- orthorhombic magnesium metasilicate perovskite, Hf substituting for Mg, 1/8 substitution: GGA-PBEsol substitution energy 4.92 eV
- In$_3$Pd$_4$Hf(100) surface (space group I4/mmm, #139), 6.9 Å thick layer: r²SCAN E$_{surf}$ 1.11 J m-2
- V$_5$Sb$_4$ (space group I4/m, #87), Nb substituting for vanadium (12-fold site), 1/15 substitution: GGA-PBEsol substitution energy -0.26 eV
- Al$_2$MgGeO$_6$(110) surface (space group C2/c, #15), 12.5 Å thick layer: LDA CBM depth below vacuum 4.83 eV
- Sn$_3$Ge$_2$Si$_7$ (space group Cm, #8), C substituting for Ge (next to 4 Si), 1/6 substitution: r²SCAN unit-cell parameter a 13.20 Å, lattice constant b 3.988 Å, c 11.46 Å, mean dopant-site bond length (CN = 4) 2.013 Å, relative variation of the volume per atom -3.913 %
- Ir$_3$Nb (space group Pm$\bar{3}$m, #221), Cd substituting for Ir, 1/24 substitution: r2SCAN+SOC average DOS within approximately ±0.4 eV of the Fermi level 0.425 states/eV per atom
- TiMo2 (space group I4/mmm), (110) surface, 4.4 Å film: HSE (remark: doubtful: it includes the strain energy of another functional's geometry) E$_{surf}$ 2.78 J m-2
- BaSbO$_3$ (space group R$\bar{3}$, #148): GW (G0W0@r2SCAN) calculated energy gap 1.64 eV [expt.: BaSbO3 (breathing-distorted cubic perovskite, Fm-3m): smallest direct gap = 2.54 eV (powder, 300 K, diffuse reflectance spectroscopy)]
- ordered Sn$_{0.5}$Si$_{0.375}$Ge$_{0.125}$ (space group P3m1, #156): r²SCAN ΔH$_f$ 0.10 eV atom⁻¹
- Ag$_3$Ti$_3$S$_8$ (space group R$\bar{3}$m, #166), neutral Ti antisite on the Ag site (4-fold site), 28-atom supercell, elemental reference states: PET-OMat-S (machine-learned potential) formation enthalpy -2.46 eV
- Bi$_3$Hf$_2$Cu (space group P$\bar{4}$m2, #115), neutral interstitial Bi, calculated in a cell of 24 atoms: SG4 average DOS within approximately ±0.4 eV of the Fermi level 0.464 states/eV per atom
- BaPdSn3 (space group I4mm): BEEF-vdW (remark: doubtful: it includes the strain energy of another functional's geometry) ΔH$_f$ -0.61 eV atom⁻¹
- BiNi$_2$SbO$_8$ (space group Imm2, #44): HISS (remark: doubtful: it includes the strain energy of another functional's geometry) NiBiO$_4$–NiSbO$_4$ mixing energy (I41md endmembers as reference) 4.875 meV atom⁻¹
- Al4P3N (space group Pm-3m): HSEsol calculated energy gap 0.00 eV
- SnAg (space group I4/m, #87): GGA-PBEsol ΔH$_f$ 0.02 eV atom⁻¹
- Cd$_5$SeS$_2$Te$_2$ (space group Cm, #8): WC (remark: doubtful: it includes the strain energy of another functional's geometry) Cd$_5$S$_3$Te$_2$–Cd$_5$Se$_3$Te$_2$ mixing energy (Imm2 endmembers as reference) 1.758 meV atom⁻¹
- Cu$_2$FeSr$_3$O$_9$ (space group P$\bar{3}$, #147), neutral Sr monovacancy (site 1 of 2), calculated in a cell of 45 atoms: r²SCAN mean radial shift ⟨Δr⟩ of the defect's first neighbours (negative if inward) 0.102 Å, greatest distance moved by any host atom 0.115 Å
- monoclinic barium bismuthate (space group C2/m, #12), Ag substituting for Bi (site 1 of 2), 1/6 substitution: GGA-PBEsol substitution energy 2.74 eV
- GaIn$_4$AsSb$_4$ (space group I$\bar{4}$m2, #119): SevenNet-l3i5 (machine-learned potential) (remark: without LO-TO splitting) maximum zone-center phonon frequency (no LO-TO splitting) 190 cm^-1
- CuPdHf(110) surface (space group I4mm, #107), 9.5 Å thick layer: GGA-PBEsol work function φ 4.36 eV
- HgCd$_2$Te$_3$ (space group Imm2, #44): r²SCAN ΔH$_f$ -0.44 eV atom⁻¹
- Bi$_2$Y$_3$S (space group P$\bar{3}$m1, #164): HSE calculated energy gap 0.00 eV
- La3AuGa2 (space group P4/mmm), (110) surface, 7.9 Å film: WC (remark: doubtful: it includes the strain energy of another functional's geometry) E$_{surf}$ 1.02 J m-2
- Cu$_{13}$Au$_3$ (space group Amm2, #38): TM average DOS within approximately ±0.4 eV of the Fermi level 0.297 states/eV per atom
- uranyl metaborate (space group C2/c, #15), 2D form, layer count 2: r2SCAN+D4 E$_{vac}$ − E$_{VBM}$ 8.28 eV
- BiSnAu$_2$In(001) surface (space group C2/m, #12), 8.1 Å thick layer: LDA (VWN) average DOS within approximately ±0.2 eV of the Fermi level 0.391 states/eV per atom
- ZnHf$_5$ (space group P4/mmm, #123), neutral Zn monovacancy, calculated in a cell of 24 atoms: r2SCAN+D3(BJ)-ATM average DOS within approximately ±0.4 eV of the Fermi level 1.055 states/eV per atom
- Al$_6$Co$_5$Fe(010) surface (space group Cmmm, #65), 6.0 Å thick layer: WC average DOS within approximately ±0.2 eV of the Fermi level 1.002 states/eV per atom, degree of spin polarisation around E$_F$ -47.43 %, maximum spin magnetic moment on a single atom 1.801 μB
- BeNaSb(11$\bar{2}$0) surface (space group P6$_3$/mmc, #194), 8.3 Å thick layer: GGA-PBEsol E$_{surf}$ 0.78 J m-2
- CoZr$_3$Si$_3$ (space group C2/m, #12), Ta substituting for Zr (7-fold site), 1/18 substitution: r2SCAN+SOC average DOS within approximately ±0.4 eV of the Fermi level 0.507 states/eV per atom
- NiRb$_2$S$_2$ (space group Immm, #71): HSE calculated energy gap 2.62 eV
- gold, Na at a substitutional site, 1/27 substitution: r²SCAN unit-cell parameter a 4.124 Å, mean dopant-site bond length (CN = 12) 2.904 Å, relative variation of the volume per atom 0.042 %